Simulation summary

| compound | symmetry | case | method | remark | result | experiment |
|---|---|---|---|---|---|---|
| TiNiSi | F-43m | - | LDA | without LO-TO splitting | ω$_{max}$(Γ) 352 cm-1 | - |
| Al$_{3}$PAs$_{2}$ | P3m1, no. 156 | uniaxial [11$\bar{2}$0] strain of -2% | GFN1-xTB (tight binding) | - | strain energy E$_{s}$ 2.458 meV/atom; uniaxial stress (tension positive) -1.861 GPa | - |
| antifluorite potassium chloroplatinate | Fm-3m | - | PBEsol | - | average volume per atom 25.4 Å³/atom | volume = 25.18 Å³/atom (98 K, diffraction) |
| TaSTe | R3m, no. 160 | - | rVV10 | - | D(E) averaged from about 0.2 eV below to about 0.2 eV above E$_{F}$ 0.927 states/eV per atom; ⟨v$_{F}$⟩ 2.260 10⁵ m/s | - |
| Mn$_{6}$ZnPbC$_{2}$ | P4/mmm, no. 123 | in the unit cell of Mn$_{6}$ZnGaC$_{2}$ | PBEsol | - | average nearest-neighbor distance 2.039 Å; average nearest-neighbor distance at the 12-coordinate Pb site 2.719 Å | - |
| LaLuAl$_{2}$O$_{6}$ | Pmma, no. 51 | -2.4% biaxial strain parallel to (010) | PBE+D3(BJ) | - | calculated bandgap energy 3.99 eV | - |
| Zn$_{2}$PbGeO$_{6}$ | R3, no. 146 | - | PBEsol | - | average volume per atom 11.0 Å³/atom | - |
| ordered Ge$_{0.25}$Si$_{0.75}$ | P3m1, no. 156 | in the unit cell of SnSi$_{3}$ | PBEsol | - | calculated minimum direct energy gap 0.242 eV | - |
| Sr$_{2}$TiPbO$_{6}$ | P4/mmm, no. 123 | - | MACE-MPA-0 (machine-learned potential) | - | average volume per atom 14.0 Å³/atom | - |
| WHf2SiO8 | Pm | - | PET-OMat-S (machine-learned potential) | - | average volume per atom 11.5 Å³/atom | - |
| rock-salt PbTe | Fm-3m | -0.5% biaxial strain in the (110) plane | PBE | doubtful | ⟨ε$_{∞}$⟩ 27.23; mean long-wavelength refractive index 5.218 | unstrained PbTe (rock salt, Fm-3m): refractive index = 5.7 (300 K); unstrained PbTe (rock-salt, Fm-3m): electronic permittivity = 32.6 |
| Sc$_{5}$GaN$_{6}$ | C2/m, no. 12 | sheared by +1.5% between the [001] and [010] axes | PBE | - | average nearest-neighbor distance 2.211 Å; shortest Sc nearest-neighbour distance 2.211 Å; maximum first-shell Sc–neighbour separation r$_{max}$ 2.282 Å | - |
| ordered Hf$_{0.5}$Zr$_{0.5}$NF | P$\bar{4}$m2, no. 115 | +3% strain along [110], no Poisson relaxation | GW (G₀W₀@PBE) | - | calculated minimum direct energy gap 4.651 eV | - |
| Fe$_{2}$N | P$\bar{3}$1m, no. 162 | - | PBE | - | D(E) averaged from about 0.2 eV below to about 0.2 eV above E$_{F}$ 0.982 states/eV per atom; spin polarization near the Fermi level -49.03 %; largest local magnetic moment (spin contribution) 1.595 μB | Fe2N (Pbcn): ordered moment = 0.06 μB (for Fe, average moment per Fe) |
| LuGa$_{2}$AlO$_{6}$ | R3, no. 146 | - | MACE-MPA-0+D3(BJ) (machine-learned potential) | - | lowest zone-center optical phonon frequency (negative if imaginary) 143.0 cm-1 | - |
| Ti$_{3}$AlB | Pm$\bar{3}$m, no. 221 | - | LDA | - | D(E) averaged from about 0.2 eV below to about 0.2 eV above E$_{F}$ 0.585 states/eV per atom | - |
| Na$_{2}$MnVO$_{4}$ | C2/m, no. 12 | - | PBE+U | - | largest local magnetic moment (spin contribution) 4.550 μB | - |
| MoReS$_{4}$ | P$\bar{6}$m2, no. 187 | - | PBE+D3(BJ) | - | crystallographic density D$_{x}$ 6.674 g/cm³; average nearest-neighbor distance 2.398 Å; lattice parameter a 3.143 Å; c-axis lattice parameter 11.94 Å; average nearest-neighbor distance at the 3-coordinate S site 2.398 Å | - |
| Sb$_{2}$Se$_{3}$ | Pnma, no. 62 | +2% biaxial strain parallel to (100) | PET-OMAD-S+D3(BJ) (machine-learned potential) | - | strain energy E$_{s}$ 5.434 meV/atom; half-trace of the in-plane stress tensor (compression negative) 1.704 GPa | - |
| SnSi4C5 | R3m | - | PBE | - | lattice parameter a 3.192 Å; c-axis lattice parameter 39.44 Å; crystallographic density D$_{x}$ 4.166 g/cm³; average nearest-neighbor distance 1.911 Å; shortest Si nearest-neighbour distance 1.857 Å; maximum first-shell Si–neighbour separation r$_{max}$ 1.944 Å | - |
| Na$_{2}$KScF$_{6}$ | Fm$\bar{3}$m, no. 225 | - | r²SCANh | - | calculated minimum direct energy gap 6.992 eV | - |
| Mg$_{3}$GeO$_{4}$ | Cm, no. 8 | - | rev-vdW-DF2 | - | shortest Mg nearest-neighbour distance 1.982 Å; maximum first-shell Mg–neighbour separation r$_{max}$ 2.228 Å | - |
| Li$_{3}$WCl$_{6}$ | Fm$\bar{3}$m, no. 225 | - | PET-MAD-S 1.6 (machine-learned potential) | - | lowest zone-center optical phonon frequency (negative if imaginary) -195.5 cm-1 | - |
| Bi$_{4}$Te$_{2}$Se | R$\bar{3}$m, no. 166 | uniaxial [1$\bar{1}$00] strain of +1.6% | PBE+D3(BJ) | doubtful: the gap is so narrow that the bands may be crossed or inverted | calculated bandgap energy 0.04 eV | - |